crystal  symmetry  system  method  remark  result  lab value
rhombohedral Zn2STe  #160  -  Stillinger-Weber (force field)  -  G_H 36.47 GPa; Young's modulus E in the Hill approximation 97.00 GPa; c11 175.2 GPa; c12 85.64 GPa; c13 58.38 GPa; c33 123.0 GPa  -
CuInSe2  P3m1  -  PBE  doubtful  G_H 17.60 GPa; Young's modulus E in the Hill approximation 47.16 GPa; c11 76.99 GPa; c12 42.36 GPa; c13 27.66 GPa; c33 91.32 GPa  CuInSe2 (I-42d): shear modulus 21.81 GPa (polycrystal, 295 K, from pulse-echo speeds of sound); CuInSe2 (chalcopyrite, I-42d): Young's modulus 68.8 GPa (ultrasound)
cubic CdBe3Te4  #215  -  SevenNet-l3i5 (machine-learned potential)  -  G_H 21.79 GPa; Young's modulus E in the Hill approximation 56.14 GPa; c11 63.70 GPa; c12 34.32 GPa; c44 28.39 GPa; Poisson's ratio (Voigt–Reuss–Hill average) 0.288  -
rhombohedral TiAlI6  #146  keeping the TiCrI6 lattice  rVV10  -  G_H 10.53 GPa; Young's modulus E in the Hill approximation 27.00 GPa; c11 43.81 GPa; c12 18.80 GPa; c13 8.10 GPa; c33 32.87 GPa  -
cubic Co  #227  -  MEAM (force field)  -  G_H 88.19 GPa; Young's modulus E in the Hill approximation 227.7 GPa; structural energy difference ΔE relative to the hcp phase 145.4 meV atom⁻¹  Co (P63/mmc): shear modulus 79 GPa, Young's modulus 210 GPa (298 K)
rhombohedral In5Sb3Bi2  #160  -  PET-OMat-S (machine-learned potential)  -  G_H 13.41 GPa; Young's modulus E in the Hill approximation 35.52 GPa; c11 55.74 GPa; c12 25.25 GPa; c13 19.41 GPa; c33 63.51 GPa  -
monoclinic In3NPAs  #8  -  MACE-MPA-0 (machine-learned potential)  -  G_H 24.82 GPa; Young's modulus E in the Hill approximation 66.59 GPa; Poisson's ratio (Voigt–Reuss–Hill average) 0.341; empirically predicted hardness H_V 3.749 GPa; longitudinal sound speed in the polycrystalline material 4.321 km/s; aggregate shear-wave velocity V_S 2.122 km/s  -
tetragonal Cs2AuInCl6  #123  -  PET-OMAD-S (machine-learned potential)  -  G_H 12.39 GPa; Young's modulus E in the Hill approximation 32.56 GPa; c11 67.51 GPa; c12 20.14 GPa; c13 17.18 GPa; c33 33.73 GPa  -
tetragonal Sc2O2Se  #119  -  SevenNet-0 (machine-learned potential)  -  G_H 24.35 GPa; Young's modulus E in the Hill approximation 68.14 GPa; c11 153.2 GPa; c12 115.3 GPa; c13 78.82 GPa; c33 166.0 GPa  -
trigonal NbMo2N3  #164  -  MACE-MPA-0 (machine-learned potential)  -  G_H 183.2 GPa; Young's modulus E in the Hill approximation 473.5 GPa; c11 599.1 GPa; c12 263.9 GPa; c13 223.3 GPa; c33 817.4 GPa  -
cubic perovskite SnTiO3  -  -  MACE-MPA-0 (machine-learned potential)  -  G_H 78.69 GPa; Young's modulus E in the Hill approximation 207.0 GPa; c11 298.9 GPa; c12 130.3 GPa; c44 75.17 GPa; Poisson's ratio (Voigt–Reuss–Hill average) 0.315  -
tetragonal Hf3VCN3  #107  -  MACE-MPA-0 (machine-learned potential)  -  G_H 155.9 GPa; Young's modulus E in the Hill approximation 390.3 GPa; c11 524.9 GPa; c12 153.9 GPa; c13 137.1 GPa; c33 458.3 GPa  -
ScAl3O6  R-3  -  SevenNet-l3i5 (machine-learned potential)  -  G_H 106.2 GPa; Young's modulus E in the Hill approximation 265.2 GPa; c11 391.6 GPa; c12 127.2 GPa; c13 66.91 GPa; c33 303.0 GPa  -
rhombohedral MgZrN2  #166  -  PBEsol  -  G_H 131.4 GPa; Young's modulus E in the Hill approximation 319.9 GPa; c11 437.8 GPa; c12 100.1 GPa; c13 71.86 GPa  -
cubic KMg2Ga  #216  -  PET-MAD-S 1.6 (machine-learned potential)  -  G_H 3.80 GPa; Young's modulus E in the Hill approximation 10.81 GPa; c11 28.64 GPa; c12 21.32 GPa; c44 3.89 GPa; Poisson's ratio (Voigt–Reuss–Hill average) 0.424  -
SiGe  R-3m  -  Tersoff (force field)  -  G_H 55.70 GPa; Young's modulus E in the Hill approximation 137.5 GPa; c11 169.7 GPa; c12 48.97 GPa; c13 39.87 GPa; c33 178.4 GPa  -
trigonal ZrTa2N3  #164  -  PET-OMAD-S (machine-learned potential)  -  G_H 111.3 GPa; Young's modulus E in the Hill approximation 295.8 GPa; c11 430.3 GPa; c12 183.8 GPa; c13 255.1 GPa; c33 353.3 GPa  -
tetragonal Cd4SnSe5  #139  -  PET-OMat-S (machine-learned potential)  -  G_H 27.04 GPa; Young's modulus E in the Hill approximation 69.67 GPa; c11 87.73 GPa; c12 41.55 GPa; c13 33.72 GPa; c33 100.7 GPa  -
trigonal SnPt2S6  #164  -  PET-OMat-S+D3(BJ) (machine-learned potential)  -  G_H 34.12 GPa; Young's modulus E in the Hill approximation 83.26 GPa; c11 176.4 GPa; c12 51.03 GPa; c13 25.49 GPa; c33 34.33 GPa  -
hexagonal NbMo3N4  #187  -  PET-OMat-S (machine-learned potential)  -  G_H 213.1 GPa; Young's modulus E in the Hill approximation 530.1 GPa; c11 578.3 GPa; c12 213.7 GPa; c13 197.5 GPa; c33 741.5 GPa  -
2H-WSe2  -  -  rev-vdW-DF2  -  G_H 37.24 GPa; Young's modulus E in the Hill approximation 89.52 GPa; c11 191.3 GPa; c12 38.34 GPa; c13 11.04 GPa  WSe2 (P63/mmc): Young's modulus 258.6 GPa (monolayer)
t-Te  -  -  PET-OMat-S (machine-learned potential)  doubtful: it relaxed to a cell whose proportions differ from the given one's by over 8%  G_H 11.55 GPa; Young's modulus E in the Hill approximation 29.91 GPa; c11 32.25 GPa; c12 15.27 GPa; c13 20.53 GPa; c33 49.24 GPa  shear modulus 16.67 GPa (A8, approximate), Young's modulus 40 GPa (hexagonal), C11 32.7 GPa (trigonal, single crystal, constant electric field), C12 9.1 GPa (single crystal), C13 24.5 GPa (single crystal), C33 70 GPa (trigonal, single crystal)
tetragonal Cd2CaN2  #139  -  MACE-MPA-0 (machine-learned potential)  -  G_H 10.45 GPa; Young's modulus E in the Hill approximation 29.75 GPa; c11 126.9 GPa; c12 44.75 GPa; c13 34.70 GPa; c33 105.9 GPa  -
zinc blende ZnSe  #216  -  PBEsol  -  G_H 28.82 GPa; Young's modulus E in the Hill approximation 75.37 GPa; energy relative to wurtzite -4.36 meV atom⁻¹; Poisson's ratio (Voigt–Reuss–Hill average) 0.308; longitudinal sound speed in the polycrystalline material 4.406 km/s  shear modulus 29.1 GPa, Young's modulus 70.3 GPa (polycrystal, CVD), Poisson's ratio 0.28 (polycrystal, CVD), longitudinal speed of sound 4.37 km/s
rhombohedral CaMnO3  #148  -  PET-OMat-S (machine-learned potential)  -  G_H 60.82 GPa; Young's modulus E in the Hill approximation 157.3 GPa; Poisson's ratio (Voigt–Reuss–Hill average) 0.293; longitudinal sound speed in the polycrystalline material 7.255 km/s; aggregate shear-wave velocity V_S 3.922 km/s; θ_D from the mean sound velocity 569.0 K  CaMnO3 (Pnma): Debye temperature 648 K (200 K, calorimetric, heat capacity fit)
rhombohedral Ti2Zr2MoC5  #160  -  MACE-MPA-0 (machine-learned potential)  -  G_H 164.3 GPa; Young's modulus E in the Hill approximation 406.2 GPa; c11 454.8 GPa; c12 138.6 GPa; c13 164.2 GPa; c33 464.6 GPa  -
monoclinic CdCoSeTe  #8  -  PET-OMat-S (machine-learned potential)  -  G_H 11.89 GPa; Young's modulus E in the Hill approximation 32.23 GPa; highest Γ-point phonon frequency of the simulation cell 214.4 cm⁻¹; Poisson's ratio (Voigt–Reuss–Hill average) 0.355; longitudinal sound speed in the polycrystalline material 3.074 km/s; aggregate shear-wave velocity V_S 1.458 km/s  -
NaCl-type YP  -  -  MACE-MPA-0 (machine-learned potential)  -  G_H 62.25 GPa; Young's modulus E in the Hill approximation 152.8 GPa; c11 215.4 GPa; c12 32.50 GPa; c44 47.90 GPa; Poisson's ratio (Voigt–Reuss–Hill average) 0.228  -
cubic Hf3NbN4  #221  -  SevenNet-l3i5 (machine-learned potential)  -  G_H 101.5 GPa; Young's modulus E in the Hill approximation 270.6 GPa; c11 490.1 GPa; c12 161.3 GPa; c44 72.68 GPa; Poisson's ratio (Voigt–Reuss–Hill average) 0.334  -
Mo2SSe2Te  Cm  -  PET-OMAD-S+D3(BJ) (machine-learned potential)  -  G_H 43.54 GPa; Young's modulus E in the Hill approximation 108.9 GPa; Poisson's ratio (Voigt–Reuss–Hill average) 0.251  -
rutile GeO2  #136  -  rigid-ion Morse (force field)  -  G_H 164.2 GPa; Young's modulus E in the Hill approximation 412.4 GPa; c11 435.1 GPa; c12 184.0 GPa; c13 184.4 GPa; c33 576.8 GPa  shear modulus 150.8 GPa (rutile structure, 298 K, isotropic average), Young's modulus 378 GPa (tetragonal), C11 337.2 GPa (rutile structure, 298 K), C12 188.2 GPa (single crystal, ultrasonics), C13 187.4 GPa (rutile structure, 298 K), C33 599.4 GPa (single crystal, ultrasonics)
tetragonal LaYAl2O6  #123  -  PBEsol  -  G_H 142.1 GPa; Young's modulus E in the Hill approximation 348.3 GPa; c11 377.5 GPa; c12 133.9 GPa; c13 126.2 GPa  -